| crystal | symmetry | system | theory | volume per atom [Å3/atom] | experiment |
|---|---|---|---|---|---|
| Ga2InNSb2 | Cm, no. 8 | - | HSE06 | 23.4 | - |
| BiCuO4 | Cmmm, no. 65 | +0.5% (001) biaxial strain | r2SCAN | 11.7 | - |
| Rb2Cs2OBr2 | I4/mmm | - | vdW-DF2 | 43.4 | - |
| Mg3BN3 | P6_3/m, no. 176 | external pressure of 12 GPa | PET-OMAD-S (machine-learned potential) | 9.4 | Mg3BN3 (P63/mmc) at ambient pressure: volume 12.46 Å³/atom (diffraction) |
| FeSi | Pm-3m, no. 221 | external pressure of 12 GPa | HSE03 | 9.6 | - |
| ordered Ta0.5Nb0.5Pt | C2/m, no. 12 | - | PBEsol | 15.9 | - |
| CsZn2BO3Cl2 | R32, no. 155 | -1.5% (0001) biaxial strain | r2SCAN | 22.9 | - |
| IrAlF6 | R-3 | - | HISS | 11.8 | - |
| Li4H2O2BrCl | Pm, no. 6 | - | vdW-DF-C09 | 11.9 | - |
| KLaO2 | P6_3/mmc, no. 194 | - | PBEsol | 18.3 | KLaO2 (R-3m): volume 18.49 Å³/atom (diffraction) |
| BeCu2Cl4 | I-42m, no. 121 | - | r2SCAN | 20.1 | - |
| SrPt2 | Fd-3m, no. 227 | - | optPBE-vdW | 20.6 | - |
| ZnBi2F8 | C2/m, no. 12 | - | WC | 14.1 | - |
| ordered Hg0.5Zn0.5Se | P6_3mc, no. 186 | - | r2SCAN | 26.0 | - |
| Pd5Hg | C2/m | - | r²SCAN+D3(BJ)-ATM+SOC | 15.5 | - |
| InCrO2 | R-3m, no. 166 | +1% (11-20) biaxial strain | PBEsol | 12.8 | - |